Crystal  Space group  System  Method  Remark  Result  lab value
tetragonal As2Ga3Sb  I-4m2  -  B3LYP  -  calculated E_gap 1.04 eV  -
tetragonal copper thiogallate  P4/mmm  +1% uniaxial deformation along [001]  PBEsol  without LO-TO splitting  maximum zone-center phonon frequency (no LO-TO splitting) 305 cm⁻¹  unstrained CuGaS2 (chalcopyrite, I-42d): highest zone-centre phonon 372 cm⁻¹ (Raman spectroscopy)
rhombohedral indium gallium zinc oxide  R3m  (0001) in-plane biaxial strain of +1.6%, no out-of-plane cell relaxation  r²SCAN+rVV10  -  electron band mass 0.21 m_e  unstrained InGaZnO4 (amorphous): electron mass 0.34 m_e
rhombohedral InN5Sc4  R-3m  under biaxial strain of +0.75% in the (10-10) plane  PBE  doubtful: the result may have an error that comes from the set-up or the analysis  electron band mass 0.38 m_e  -
rhombohedral InN4Sc2Y  R-3m  -1.2% uniaxial deformation along [0001]  PBEsol  -  wavenumber of the lowest-lying optical phonon at the Brillouin zone centre (negative if imaginary) 99.33 cm⁻¹; mean clamped-ion dielectric constant 10.14; mean long-wavelength refractive index 3.185  -
cubic copper  Fm-3m  under 10 GPa  LDA  -  mean density of states in a window of roughly ±0.2 eV centred on EF 0.276 states/eV per atom; Fermi velocity averaged over the Fermi surface 11.49 10⁵ m/s  -
orthorhombic Co5Fe6Ni  Pmmm  -  PBEsol  -  largest Co–ligand distance in the first coordination shell 2.429 Å  -
orthorhombic Hf7Si8Zr  Pmmm  under 8 GPa  rSCAN  -  mean density of states in a window of roughly ±0.4 eV centred on EF 0.434 states/eV per atom  -
trigonal GePb2Se3  P3m1  33% unlike-species pairs, P3m1 ordering  PBE  doubtful: the cells may differ in a second way, such as a distortion that only some of them made, so their differences needn't come from the stated change  mh* (harmonic average over directions) 0.153 m_e; energy per atom referenced to the P-3m1-ordered phase with 33% unlike pairs -0.433 meV/atom  -
rock-salt rubidium bromide  -  under biaxial strain of +3% in the (110) plane  PBEsol  -  electron band mass 0.37 m_e  -
t-elemental selenium  -  under biaxial strain of +2% in the (0001) plane  r²SCAN+D3(BJ)  -  volume per atom 27.4 Å³ per atom  unstrained Se (P3121): volume 26.10 Å³/atom (diffraction)
tetragonal Co6TaW  P4/mmm  -  r²SCAN  -  density 12.98 g/cm³; mean nearest-neighbour distance 2.510 Å; a-axis lattice constant 3.581 Å; lattice parameter c 7.164 Å; average Co-site bond length (12 nearest neighbors) 2.533 Å  -
orthorhombic RhRu2  Cmcm  -0.8% uniaxial deformation along [100]  PET-OMat-S (machine-learned potential)  -  volume per atom 13.8 Å³ per atom  -
tetragonal HfO9Pb3Ti2  P4mm  -  HSE06  -  calculated smallest direct gap 3.891 eV  -
orthorhombic Ge9Sn  Imm2  -  GFN1-xTB (tight binding)  -  mean density of states in a window of roughly ±0.2 eV centred on EF 0.027 states/eV per atom  -
tetragonal Al3GaIn2P6  P-4m2  -  PBEsol  -  calculated E_gap 1.47 eV  -